DFT results

Task: estimate the PET-OMat-S (machine-learned potential) result for Ba$_{2}$Ca$_{2}$Fe$_{3}$HgO$_{8}$ [#123] (remark: without LO-TO splitting).
Answer: highest zone-center phonon 581 cm⁻¹

Task: estimate the HSE06@PBE result for C$_{2}$SiZr [#186] (-2.25% axial strain along [0001] at fixed cross-section).
Answer: computed smallest direct gap 1.683 eV

Q: What does PBE+D3(BJ) give for Ga$_{3}$In$_{5}$Se$_{5}$Te$_{3}$ [#8]?
A: The shortest distance from Te to its first shell of neighbours is 2.668 Å and the longest distance from Te to its first shell of neighbours is 2.822 Å.

Q: What does r2SCAN give for Cd$_{5}$SSe$_{5}$Zn [#8] (uniaxial [010] strain of +2.4%)?
A: The electron effective mass is 0.10 electron masses.

Task: estimate the SevenNet-0 (machine-learned potential) result for O$_{2}$Zr [#62].
Answer: volume 22 Å³ per atom
When O2Zr (P21/c) is measured, the volume is 11.73 Å³/atom (298 K, diffraction).

Task: estimate the LDA result for GeNbO$_{8}$SiY [#119].
Answer: electron effective mass 2.26 electron masses

Q: What does PBEsol give for MnSe$_{4}$SrTi [#74] ((001) plane strained biaxially by -1.5%)?
A: The longest distance from Ti to its first shell of neighbours is 2.629 Å and the strain normal to the (001) plane is 1.472 %.

Task: estimate the PBEsol result for MoN$_{2}$Ru [#164].
Answer: formation energy 0.0 eV per atom

Task: estimate the rSCAN result for witherite (BaCO$_{3}$) [#62] (remark: doubtful).
Answer: hole mass (harmonic mean over directions) 3.309 m_e

Q: What does PET-OMAD-S (machine-learned potential) give for Bi$_{4}$GeTe$_{7}$ [#164] (remark: doubtful: it includes the strain energy of another functional's geometry)?
A: The formation energy is -0.2 eV per atom.
In experiments on Bi4GeTe7 (P-3m1), the formation enthalpy is -231.7 kJ/mol, or -0.2001 eV/atom (powder, 298 K, EMF of concentration cells).

Q: What does PBE give for Cd3STe2 [Cm] (-2.4% biaxial strain in the (001) plane) (remark: doubtful: the gap is so narrow that the bands may be inverted)?
A: The hole mass (harmonic mean over directions) is 0.124 m_e.

Q: What does LDA give for InNa$_{3}$S$_{2}$ [#47]?
A: The bulk modulus is 27 GPa.

Task: estimate the r2SCAN result for Ga$_{2}$InSb$_{3}$ [#44].
Answer: formation energy -0.2 eV per atom

Task: estimate the r2SCAN result for SiSn [I-4m2] (at 3 GPa).
Answer: volume 21 Å³ per atom

Q: What does PBE give for CoCuO$_{6}$Sr$_{2}$ [#123]?
A: The density of states within about 0.2 eV of the Fermi level is 0.624 states/eV per atom, the spin polarisation near the Fermi level is -61.29 % and the largest spin moment on one atom is 1.900 μB.

Task: estimate the PBEsol result for cubic O$_{3}$SrZr [#221].
Answer: volume 14 Å³ per atom
In the lab, O3SrZr (Pnma) shows a volume of 13.79 Å³/atom (diffraction).

Q: What does MACE-MPA-0+D3(BJ) (machine-learned potential) give for orthorhombic SbZn (uniaxial [100] strain of +2%)?
A: The lowest optical phonon at the zone centre (negative if imaginary) is 33.63 cm⁻¹.

Q: What does MACE-MPA-0 (machine-learned potential) give for NbO$_{6}$RuSr$_{2}$ [#123]?
A: The lowest optical phonon at the zone centre (negative if imaginary) is -114.6 cm⁻¹.

Task: estimate the PBEsol result for CdO$_{3}$Zn$_{2}$ [#186] (uniaxial [0001] strain of +1.6%).
Answer: lattice constant a 3.295 Å, lattice constant c 16.76 Å, density 6.136 g/cm³, mean distance to the nearest neighbour 1.995 Å, shortest distance from Zn to its first shell of neighbours 1.942 Å and longest distance from Zn to its first shell of neighbours 2.006 Å

Q: What does rev-vdW-DF2 give for SnTe$_{2}$Zn [#99]?
A: The density of states within about 0.2 eV of the Fermi level is 0.406 states/eV per atom, the mean Fermi velocity is 5.909 10⁵ m/s, the elastic constant C11 is 47.87 GPa, the elastic constant C12 is 70.65 GPa, the elastic constant C13 is 11.88 GPa and the elastic constant C33 is 23.99 GPa.

Q: What does PBE give for Co2HfSi2 [I4/mmm] (-4.5% biaxial strain in the (001) plane)?
A: The lattice constant a is 3.568 Å, the lattice constant c is 9.981 Å, the density is 9.215 g/cm³, the mean distance to the nearest neighbour is 2.331 Å, the shortest distance from Hf to its first shell of neighbours is 2.784 Å and the longest distance from Hf to its first shell of neighbours is 3.067 Å.

Q: What does PET-MAD-S 1.6+D3(BJ) (machine-learned potential) give for Na$_{2}$O$_{6}$TaV [#225] (external pressure of 12 GPa)?
A: The volume is 11 Å³ per atom.

Q: What does PET-MAD-S 1.6 (machine-learned potential) give for Ag3Sn4 [Amm2] (remark: without LO-TO splitting)?
A: The highest zone-center phonon is 156 cm⁻¹.

Task: estimate the rSCAN result for MoN$_{2}$W [#164] (uniaxial [0001] strain of +1%).
Answer: density of states within about 0.2 eV of the Fermi level 0.430 states/eV per atom and mean Fermi velocity 7.529 10⁵ m/s